At the LDA+U level, SrPbSSe (R3m) shows a hole mass (harmonic mean over directions) of 0.340 m_e.
At the SevenNet-0+D3(BJ) (machine-learned potential) level, brannerite-type zinc metavanadate (uniaxial [001] strain of -2%) shows a volume of 11.1 Å³ per atom. In the lab, unstrained ZnV2O6 (C2) shows a volume of 11.07 Å³/atom (diffraction).